GGA-PBE run on GaBNP in #156 finished: K0 = 155 GPa
GGA-PBEsol run on TaTiBa₂O₆ in #123 finished: K0 = 182 GPa
PET-MAD-S 1.6 (machine-learned potential) run on hafnium(IV) carbide in #225, in the TaC lattice finished: K0 = 335 GPa [lab value: unstrained HfC (Fm-3m): bulk modulus = 241 GPa (298 K)]
PET-OMat-S (machine-learned potential) run on Sn₂HgCdS₄ in #156 (remark: doubtful: it relaxed to a cell whose proportions differ from the given one's by over 8%) finished: K0 = 28 GPa
PET-MAD-S 1.6 (machine-learned potential) run on Hg₂PBr in #160 finished: K0 = 33 GPa
rSCAN run on diamond (carbon) finished: K0 = 456 GPa [lab value: bulk modulus = 440 GPa (diamond)]
rigid-ion Morse (force field) run on zirconium orthogermanate in #119 (remark: doubtful: it relaxed to a cell whose proportions differ from the given one's by over 8%) finished: K0 = 217 GPa [lab value: ZrGeO4 (I41/a): bulk modulus = 238 GPa (high-pressure angle-dispersive powder X-ray diffraction)]
PET-OMat-S (machine-learned potential) run on Ir₃Hf in #221 finished: K0 = 271 GPa [lab value: bulk modulus = 279 GPa (powder, high-pressure X-ray diffraction)]
MACE-MPA-0 (machine-learned potential) run on Fe₁₇Th₂ in #166 finished: K0 = 122 GPa
LDA run on KAlO2 in Fd-3m finished: K0 = 101 GPa
PET-OMat-S (machine-learned potential) run on ReMnAl2Ge2 in P-4m2 finished: K0 = 120 GPa
GGA-PBE run on Ga₂PAs in #115 finished: K0 = 69 GPa